When cubic perovskite barium ruthenate (space group Pm-3m) is calculated with r2SCAN (remark: doubtful), the density of states within about 0.2 eV of the Fermi level is 0.251 states/eV per atom and the largest spin moment on one atom is 1.648 μB.
We ran r2SCAN on tetragonal In (indium) (space group I4/mmm) and found that its resistivity times mean free path, ρλ (in the basal plane) is 6.623 10⁻¹⁶ Ω m² and its resistivity times mean free path, ρλ (along c) is 7.680 10⁻¹⁶ Ω m².
We ran SevenNet-l3i5 (machine-learned potential) on beta-sodium azide (remark: without LO-TO splitting) and found that its top optical phonon is 2190 cm⁻¹.
When trigonal indium gallium nitride InGaN2 (space group P3m1) is calculated with PBEsol, the elastic Debye temperature is 460.6 K.
In experiments on CaSi2 (R-3m), the band gap is 0 eV (3-layer polytype, metallic, no gap). When 3R-calcium disilicide (space group R-3m) is calculated with PBEsol, the computed band gap is 0.0 eV.
We ran PET-OMat-S (machine-learned potential) on AuCu3-type YIn3 ((001)-plane biaxial strain: +1%, cell clamped out of plane) and found that its energy relative to the unstrained cell is 1.681 meV/atom and its mean in-plane stress, positive in tension is 1.034 GPa.
As measured, MgO (rock-salt, Fm-3m) at ambient pressure has a band gap of 7.8 eV (approximate). When MgO (magnesia) (pressurized to 3 GPa) is calculated with HSEsol, the computed smallest direct gap is 6.602 eV.
When GaAl2BN4 (space group I-42m) (+1.6% biaxial strain in the (100) plane) is calculated with PBEsol on HSE06 bands + spin-orbit coupling, the electron mobility at 300 K (mean over directions) is 624.0 cm²/(V s), the electron mobility at 300 K (in the strained plane, on average) is 562.8 cm²/(V s), the electron mobility at 300 K (normal to the strained plane) is 746.5 cm²/(V s), the hole mobility at 300 K (mean over directions) is 100.3 cm²/(V s), the hole mobility at 300 K (in the strained plane, on average) is 80.10 cm²/(V s) and the hole mobility at 300 K (normal to the strained plane) is 140.8 cm²/(V s).
In experiments on unstrained BAs (cubic (zinc blende), F-43m), the band gap is 1.82 eV (single crystal, 300 K, UV-visible absorption). We ran HSE06 on c-boron arsenide ((111) in-plane biaxial strain of -1.2%) and found that its computed band gap is 1.8 eV.
In the lab, ZnO (F-43m) shows a = 4.47 Å (zinc-blende). In the lab, ZnO (zincite, P63mc) shows a density of 5.6 g/cm³ (synthetic). We ran PBEsol on B3 zinc(II) oxide and found that its density is 5.705 g/cm³, its mean distance to the nearest neighbour is 1.974 Å, its lattice constant a is 4.559 Å and its mean distance from the O site to its 4 nearest neighbours is 1.974 Å.
When tetragonal Be2SeS (space group P-4m2) is calculated with LDA, the energy of mixing from BeSe and BeS in the F-43m structure is 14.19 meV/atom.
Experiment gives Os (P63/mmc) a resistivity of 9.5 μΩ cm (hcp, 273 K), a resistivity of 9.52 μΩ cm (293 K) and an electron–phonon coupling constant of 0.39 (by McMillan's formula, from Tc and Debye temperature, mu* = 0.13). When hcp osmium is calculated with r2SCAN, the resistivity from phonons at 300 K (in the basal plane) is 8.575 μΩ cm, the resistivity from phonons at 300 K (along c) is 5.679 μΩ cm, the electron-phonon coupling constant λ is 0.437 and the electrons' mean free path at 300 K is 8.286 nm.
We ran PBEsol on tetragonal SnSiGe2 (space group P-4m2) and found that its shear modulus (Hill average) is 40.12 GPa, its Young's modulus (Hill average) is 99.55 GPa, its elastic constant C11 is 122.1 GPa, its elastic constant C12 is 25.96 GPa, its elastic constant C13 is 43.87 GPa and its elastic constant C33 is 104.1 GPa.
We ran PBEsol on trigonal InAuPdSn intermetallic (space group P3m1) and found that its lowest optical phonon at the zone centre (negative if imaginary) is 83.70 cm⁻¹, its resistivity from phonons at 300 K (in the basal plane) is 9.546 μΩ cm, its resistivity from phonons at 300 K (along c) is 21.24 μΩ cm, its electron-phonon coupling constant λ is 0.550 and its electrons' mean free path at 300 K is 9.082 nm.
We ran PET-OMAD-S (machine-learned potential) on cubic calcium magnesium germanide Ca3MgGe2 (space group Pn-3m) and found that its transverse speed of sound in a polycrystal is 2.595 km/s and its elastic Debye temperature is 282.9 K.
Experiment gives CdS (hexagonal, P63mc) a Poisson's ratio of 0.38 (293 K, polycrystal average from single-crystal data) and a Debye temperature of 215 K. Experiment gives CdS (hexagonal, class 6mm, P63mc) a transverse speed of sound of 1800 m/s, or 1.8 km/s (piezoelectrically stiffened shear mode v4D). Experiment gives CdS (wurtzite, P63mc) a longitudinal speed of sound of 4.24 km/s. When zinc-blende cadmium sulphide is calculated with PBEsol, the Poisson's ratio (Hill average) is 0.370, the longitudinal speed of sound in a polycrystal is 4.205 km/s, the transverse speed of sound in a polycrystal is 1.912 km/s and the elastic Debye temperature is 220.0 K.
When trigonal tungsten molybdenum boride WMoB (space group P3m1) is calculated with PBEsol, the lowest optical phonon at the zone centre (negative if imaginary) is 177.6 cm⁻¹, the resistivity from phonons at 300 K (in the basal plane) is 14.45 μΩ cm, the resistivity from phonons at 300 K (along c) is 8.819 μΩ cm, the electron-phonon coupling constant λ is 0.337 and the electrons' mean free path at 300 K is 9.144 nm.
When Al0.5In0.5N (alloy, wurtzite, P63mc) is measured, the optical gap is 2.56 eV (film, sputtered on sapphire, degenerate n-type 10^20-10^21 cm-3, Burstein-Moss shifted). When rhombohedral indium aluminum nitride InAlN2 (space group R-3m) ((0001) in-plane biaxial strain of +2%) is calculated with revPBE, the computed smallest direct gap is 2.050 eV.
When orthorhombic sodium lithium sulfide Na5LiS3 (space group Imm2) is calculated with PBEsol (remark: doubtful), the hole mass (harmonic mean over directions) is 0.929 m_e.
When hexagonal RhAl (rhodium aluminide) (space group P6_3/mmc) is calculated with LDA, the density of states within about 0.2 eV of the Fermi level is 0.654 states/eV per atom and the mean Fermi velocity is 5.156 10⁵ m/s.
Measurements on AgLa (Pm-3m) find a volume of 26.58 Å³/atom (diffraction). When cubic AgLa intermetallic (space group Pm-3m) is calculated with MACE-MPA-0 (machine-learned potential), the volume is 28 Å³ per atom.
When L21 ZrCu2Al is calculated with PBEsol, the volume is 15 Å³ per atom.
When CaCAs2 (space group R-3m) is calculated with PBEsol, the elastic constant C44 is -2.06 GPa.
When L10 TiGa (space group P4/mmm) is calculated with LDA, the density of states within about 0.2 eV of the Fermi level is 0.691 states/eV per atom and the mean Fermi velocity is 4.284 10⁵ m/s.